PtSSe, sheet, 180°-twisted bilayer, Se-on-S stacking by LDA => calculated Eg 0.83 eV
ZrTiNb2Si4 (space group Pmmn), 2 + 2 superlattice by PET-MAD-S 1.6 (machine-learned potential) => atomic volume 16.0 Å3/atom
Zn4S2TeSe (space group I-42m) by HSE06@PBE => calculated Eg 2.30 eV
tetragonal ordered Sn0.5Si0.5O2 (space group P-421m, tetragonal) by BLYP+D3(BJ) (remark: doubtful: it includes the strain energy of another functional's geometry) => formation enthalpy -2.16 eV per atom
orthorhombic Cr4CN3 (space group Cmmm, orthorhombic) by revTPSS (remark: not the ground state; doubtful: it includes the strain energy of another functional's geometry) => formation enthalpy -0.26 eV per atom
InGaSTe, sheet, two layers, turned 180°, S over a hollow by HSE (remark: doubtful) => ionization potential 5.11 eV
monoclinic ordered CoNiGe0.5Si1.5 (space group Pm, monoclinic) by r²SCAN => average DOS within approximately ±0.4 eV of the Fermi level 0.315 states/eV per atom
CdI2, sheet, two layers, parallel, I over Cd by PBE+D3(BJ) => bilayer binding energy 0.209 J/m^2
InSe, sheet, two layers, parallel, Se over a hollow by PBE+D3 => bilayer binding energy 0.279 J/m^2
tetragonal ordered ScTa0.5Nb0.5Ru2 (space group P4/mmm, tetragonal), superlattice with 1/1 periodicity by GGA-PBEsol => atomic volume 15.5 Å3/atom
trigonal Pb4MnFeSe4Te2 (space group P3m1, trigonal), superlattice with 1/1 periodicity by GGA-PBE (remark: doubtful: it includes the strain energy of another functional's geometry) => formation enthalpy -0.28 eV per atom
Na2Ag2TeSe (space group P4mm), 1 + 1 superlattice by GGA-PBE (remark: doubtful: the gap is so narrow that the bands may be crossed or inverted) => calculated Eg 0.14 eV
Ge4S3Se4Te (space group P3m1) by r2SCAN+D3(BJ) => formation enthalpy -0.17 eV per atom
trigonal CoIr (space group P-3m1, trigonal), superlattice with 2/2 periodicity by r²SCAN => magnetic moment 0.99 μ_B/atom
Fe2NiB3 (space group Cmcm) by GGA-PBE => formation enthalpy -0.34 eV per atom
WZ InP by GFN1-xTB (tight binding) => atomic volume 26.7 Å3/atom; vs experiment: InP (F-43m): volume 25.27 Å³/atom (diffraction)